We ran DFT (r2SCAN) on Cd2Sn2P3Sb (#5) and found that its ΔE_f is -0.12 eV atom⁻¹. When iridium diphosphide (#14) is calculated with GW (G0W0 from r²SCAN), the median ħω of optical transitions is 5.120 eV. When the (111) surface plane of L12 AgCu3 (slab thickness = 4.3 Å) is calculated with DFT (PBEsol), the surface formation energy is 1.37 J m⁻². When the (10-10) surface of MgSc4PtCu2 (R-3m) (5.4 Å film) is calculated with r²SCAN+D3(BJ)-ATM, the work function Φ is 3.35 eV. We ran HSEsol on the (110) surface plane of In2GaAs3 (#20) (slab thickness = 11.3 Å) and found that its E_vac − E_CBM is 3.76 eV. When Mo at the Mn position in beta-Mn3Al9Si (1 out of 6) is calculated with DFT (r2SCAN), the a is 7.509 Å, the c is 7.764 Å, the mean dopant-site bond length (CN = 12) is 2.645 Å and the change in average atomic volume is 2.634 %. When a neutral Sb vacancy defect (next to 3 Sn) in BaGaSnSb3 (#11) (24-atom host supercell) is calculated with DFT (r2SCAN), the average outward displacement of the defect's nearest neighbors is -0.255 Å and the largest atomic shift in the host crystal is 0.601 Å. We ran DFT (r2SCAN) on the (010) surface plane of CsSnSb (#12) (slab thickness = 8.9 Å) and found that its calculated VBM–CBM gap is 0.51 eV. When a neutral P vacancy defect (4-fold site) in BaYMn4P4 (#123) (supercell size: 40 atoms, reference: pure elements) is calculated with MACE-MPA-0 (machine-learned potential), the E_form is 3.29 eV. When BaGaSbF (#129) is calculated with DFT (PBEsol), the density of states within about 0.2 eV of the Fermi energy is 0.187 states/eV per atom. When the (001) surface plane of orthorhombic GdVO3 (slab thickness = 7.9 Å) is calculated with r²SCAN+SOC (remark: not the ground state), the density of states within about 0.2 eV of the Fermi energy is 0.279 states/eV per atom, the largest local magnetic moment (spin contribution) is 6.755 μ_B and the maximum absolute m_orb over all atomic sites is 0.034 μ_B. When a neutral Sr antisite on the In site (site 3 of 4) in SrMg2In9 (#123) (24-atom host supercell) is calculated with DFT (LDA), the density of states within about 0.4 eV of the Fermi energy is 0.455 states/eV per atom. We ran DFT (r2SCAN) on the (010) surface plane of Y3Sc2InN6 (#65) (slab thickness = 7.1 Å) and found that its calculated minimum direct energy gap is 1.581 eV. When C40 niobium disilicide (#180) is calculated with DFT (LDA) (remark: doubtful: it includes the strain energy of another functional's geometry), the ΔE_f is -0.64 eV atom⁻¹. In the lab, NbSi2 (P6222) shows a formation enthalpy of -32.1 kcal/mol (298 K). When YIn3Ir4O14 (R-3m) is calculated with DFT (PBEsol), the volume per atom is 11.4 Å³ per atom. We ran DFT (r2SCAN) on the (101) surface of NbAu2Zn3 (P4/mmm) (5.5 Å film) and found that its surface formation energy is 1.30 J m⁻². We ran DFT (PBEsol) on Ce at the Sm position in KSmS2 (#166) (1 out of 7) and found that its a is 4.115 Å, its c is 21.59 Å, its mean dopant-site bond length (CN = 6) is 2.730 Å and its change in average atomic volume is 0.456 %. We ran r²SCAN+rVV10 on Ni2AuCu (#119) and found that its density of states within about 0.4 eV of the Fermi energy is 0.874 states/eV per atom, its spin polarisation of the electronic states near the Fermi level is -64.05 % and its largest local magnetic moment (spin contribution) is 0.716 μ_B. When a neutral N vacancy defect (site 4 of 6) in Hf3Ti2VN6 (#156) (supercell size: 48 atoms, reference: pure elements) is calculated with MACE-MPA-0 (machine-learned potential), the E_form is 2.85 eV. We ran DFT (PBEsol) on Ti8C4NO3 (#166) and found that its second-order elastic constant C33 is 450.4 GPa, its second-order elastic constant C44 is 177.4 GPa and its Voigt-Reuss-Hill Poisson ratio ν_VRH is 0.230. When a neutral Hg antisite on the Cd site (next to 3 Se and 1 Te) in Cd2HgSeTe2 (#156) (36-atom host supercell) is calculated with hybrid DFT (HSE06), the calculated widest DOS gap near the Fermi level E_F is 0.444 eV and the calculated HOMO-LUMO energy gap ΔE_HL is 0.444 eV. When the (001) surface plane of ytterbium dodecaboride (#225) (slab thickness = 7.5 Å) is calculated with DFT (r2SCAN), the calculated VBM–CBM gap is 0.00 eV. When bulk YbB12 (cubic UB12-type, Fm-3m) is measured, the band gap is 0.01 eV (high-resolution photoemission spectroscopy). When Sn3Si2CGe4 (#5) is calculated with WC (remark: doubtful: it includes the strain energy of another functional's geometry), the ΔE_f is 0.17 eV atom⁻¹. We ran hybrid DFT (HSE06) on Co2PdNi6 (#12) and found that its calculated VBM–CBM gap is 0.00 eV. When a two-dimensional (2D) nanosheet of Sn2Se3Te (#6) (1-layer slab) is calculated with optB88-vdW (remark: doubtful), the ionisation energy is 5.74 eV. We ran optPBE-vdW on ScPdNi4 (#216) and found that its density of states within about 0.4 eV of the Fermi energy is 1.337 states/eV per atom. We ran r²SCAN+D3(BJ)-ATM on Ru substituting for Ta in M'-YTaO4 (P2/c) (1 in 4) (remark: doubtful: it includes the strain energy of another functional's geometry) and found that its substitution energy E_sub is 7.92 eV. We ran DD-r²SCANH on Bi substituting for Si in ZrSiO4 (I41/amd) (1 in 8) and found that its calculated HOMO-LUMO energy gap ΔE_HL is 2.686 eV, its total magnetization of the cell is 1 μ_B and its largest local magnetic moment (spin contribution) is 0.184 μ_B. We ran DFT (r2SCAN) on Cu substituting for Zn (site 2 of 2) in BeZn4S5 (I-4m2) (1 in 20) and found that its a is 3.714 Å, its c is 26.70 Å, its mean dopant-site bond length (CN = 4) is 2.286 Å and its change in average atomic volume is -0.381 %. When a neutral Ba vacancy defect in Ba2SnBiO6 (#225) (supercell size: 40 atoms, reference: pure elements) is calculated with TM (remark: doubtful: it includes the strain energy of another functional's geometry), the E_form is 6.65 eV. We ran DFT (LDA) on Fe2SnF6 (#12) and found that its largest local magnetic moment (spin contribution) is 3.604 μ_B. When the (110) surface plane of CdSbSe2I (#12) (slab thickness = 7.9 Å) is calculated with rev-vdW-DF2 (remark: doubtful: it includes the strain energy of another functional's geometry), the surface formation energy is 0.32 J m⁻².